Formula  Space group  Case  experimental value  Method  Remark  Result
GeSi₇  P2/c  -  -  GGA-PBEsol  -  calculated largest Eg near the Fermi energy 0.487 eV; calculated occupied-unoccupied gap 0.487 eV
CaCrF₅  C2/m  -  -  MS2  -  calculated largest Eg near the Fermi energy 3.031 eV; calculated occupied-unoccupied gap 3.031 eV
MgSc2HfO6  R3  neutral Sc-on-Hf antisite, 40-atom cell  -  HSE06 hybrid DFT  -  calculated largest Eg near the Fermi energy 5.734 eV; calculated occupied-unoccupied gap 0.461 eV; M_tot per cell 1 μB; maximum local spin moment 0.217 μB
Ga2Al3P5  C2  Cd substituting for Al (site 2 of 2), 1 in 9  -  mBEEF  -  calculated largest Eg near the Fermi energy 2.097 eV; calculated occupied-unoccupied gap 0.000 eV
IrP₂  P2₁/c  Fe dopant on an Ir site, 1 of 12 replaced  undoped IrP2 (arsenopyrite, P21/c): optical gap = 1.0 eV (powder, 295 K, approximate, diffuse reflectance)  HSE06 hybrid DFT  -  calculated largest Eg near the Fermi energy 1.197 eV; calculated occupied-unoccupied gap 0.000 eV
Rb₂CaMgBi₂  P4̄m2  -  -  sX-LDA  -  calculated largest Eg near the Fermi energy 0.658 eV; calculated occupied-unoccupied gap 0.658 eV
CdSb₆S₈I₄  P1̄  neutral Sb vacancy (site 2 of 3), 38-atom simulation cell  -  HSE06 hybrid DFT  doubtful: this method may have relaxed the cell to another structure than the given one  calculated largest Eg near the Fermi energy 1.800 eV; calculated occupied-unoccupied gap 0.000 eV
CsKAgSb  P21/m  -  -  B1WC  -  calculated largest Eg near the Fermi energy 1.778 eV; calculated occupied-unoccupied gap 1.778 eV
Sr₂ScRuO₆  C2/m  neutral Sr vacancy, 30-atom simulation cell  -  r²SCAN+D3(BJ)  not the ground state  calculated largest Eg near the Fermi energy 0.235 eV; calculated occupied-unoccupied gap 0.000 eV
MnSb₂S₄  P1̄  -  MnSb2S4 (phase not stated): band gap = 1.0 eV (600 to 750 K, thermal gap, electrical conductivity)  HSE06 hybrid DFT  not the ground state  calculated largest Eg near the Fermi energy 1.717 eV; calculated occupied-unoccupied gap 1.717 eV; maximum local spin moment 4.484 μB
LiZrPdAl  F4̄3m  -  -  DD-RSH-CAM  -  calculated largest Eg near the Fermi energy 0.857 eV; calculated occupied-unoccupied gap 0.857 eV
MgZn2WN4  I-42m  Sb substituting for Mg, 1 in 5  -  r²SCAN+rVV10  -  calculated largest Eg near the Fermi energy 1.116 eV; calculated occupied-unoccupied gap 0.544 eV
Cd₅ZnSTe₅  Pmm2  neutral Te vacancy (site 2 of 5), 24-atom simulation cell  -  HSE06 hybrid DFT  -  calculated largest Eg near the Fermi energy 1.349 eV; calculated occupied-unoccupied gap 1.349 eV
BaCaGeS4  P21/m  -  -  GW (G₀W₀@r²SCAN)  -  calculated largest Eg near the Fermi energy 4.144 eV; calculated occupied-unoccupied gap 4.144 eV
ZrF4  I41/amd  Bi substituting for Zr, 1 in 8  -  HSE06 hybrid DFT  -  calculated largest Eg near the Fermi energy 4.945 eV; calculated occupied-unoccupied gap 1.441 eV; M_tot per cell 1 μB; maximum local spin moment 0.217 μB
HfZr₂S₄Se₂  P3m1  -  -  r²SCAN+D3(BJ)-ATM  -  calculated largest Eg near the Fermi energy 0.871 eV; calculated occupied-unoccupied gap 0.871 eV
La₂TeH₄  R3̄m  neutral Te vacancy, 49-atom simulation cell  -  mTASK  -  calculated largest Eg near the Fermi energy 2.277 eV; calculated occupied-unoccupied gap 1.089 eV
CdZnGeO₄  Cm  -  -  vdW-DF-C09  -  calculated largest Eg near the Fermi energy 0.509 eV; calculated occupied-unoccupied gap 0.509 eV
wurtzite InN  P6₃mc  Mn dopant on an In site, x_Mn = 6.25%  undoped InN (P63mc): band gap = 0.7 eV (approximate)  HSEsol  doubtful  calculated largest Eg near the Fermi energy 0.485 eV
4H-GaSe  -  Pb dopant on a Ga site (site 2 of 4), 1 of 24 replaced  GaSe (P63mc): band gap = 3.5 eV (film, 1 layer, 77 K, scanning tunnelling spectroscopy)  HSE06+D3(BJ)  doubtful  calculated largest Eg near the Fermi energy 0.385 eV; M_tot per cell 1 μB
chalcopyrite AgGaSe2  I-42d  Na substituting for Ag, 1 in 10  undoped AgGaSe2 (chalcopyrite, I-42d): band gap = 1.8 eV (298 K, direct)  HISS  -  calculated largest Eg near the Fermi energy 2.030 eV; calculated occupied-unoccupied gap 2.030 eV
Ca₄OCl₆  P6₃mc  S dopant on an O site, 1 of 4 replaced  -  DD-RSH-CAM  -  calculated largest Eg near the Fermi energy 7.010 eV; calculated occupied-unoccupied gap 7.010 eV
MgCdTe₂  R3m  -  -  HISS  -  calculated largest Eg near the Fermi energy 2.433 eV; calculated occupied-unoccupied gap 2.433 eV
ilmenite-type LiNbO₃  R3̄  Co dopant on a Li site, x_Co = 12.5%  undoped LiNbO3 (R3c): optical gap = 3.83 eV (optical absorption)  optB86b-vdW  -  calculated largest Eg near the Fermi energy 1.754 eV; calculated occupied-unoccupied gap 0.655 eV